C10H10Cl10Cu3N2 (P-1): theory against experiment

Volume
- calculated, r2SCAN+rVV10: 14.39 Å³/atom
- measured: 14.90 Å³/atom (150 K, diffraction)